Compound; Symmetry; Case; Functional; Remark; Result; experimental value
Sb4S2Se3Te; Pm; on the lattice of In4S2Se3Te; DFT (LDA); -; computed smallest direct gap 0.180 eV; -
3R-copper(I) gallium oxide; -; -; TASK; -; computed smallest direct gap 2.549 eV; CuGaO2 (Pna21): band gap 1.47 eV (powder, diffuse reflectance absorption edge)
Ca2ScTaO6; Fm-3m; -; DFT-HSE06; doubtful: two programs disagree under PBEsol; computed smallest direct gap 4.761 eV; -
C4H10N12O8; C2/c; at 1.5 GPa; HSE06+D3(BJ); -; "computed smallest direct gap 4.518 eV; hole mass (harmonic mean over directions) 1.969 m_e"; -
Ba3ZnO4; Amm2; -; vdW-DF3-opt2; -; computed smallest direct gap 1.694 eV; -
barium indium oxide; Ima2; -2% uniaxial strain along [010]; TASK; -; computed smallest direct gap 2.195 eV; Ba2In2O5 (Ima2): optical gap 2.94 eV (at an unstated temperature, by diffuse reflectance spectroscopy, on a polycrystal)
RbTe; Pbam; -; HSE06@PBE; -; computed smallest direct gap 1.731 eV; -
In3Ga2AlP6; Pm; -; GW (G₀W₀@PBEsol); -; computed smallest direct gap 1.749 eV; -